crystal	space group	functional	volume per atom [Å^3/atom]	experimental value
CaLaCo₂Ge₄	Amm2	DFT-r2SCAN	18.8	-
Ca₆RhAg₅	Cmmm	DFT-r2SCAN	24.0	-
ZnCr₃O(PO₄)₃	P2₁/m	r²SCAN+U	11.6	-
Co₂MnSn	P4/mmm	DFT-r2SCAN	13.3	Co2MnSn (Fm-3m): volume = 13.57 Å³/atom (diffraction)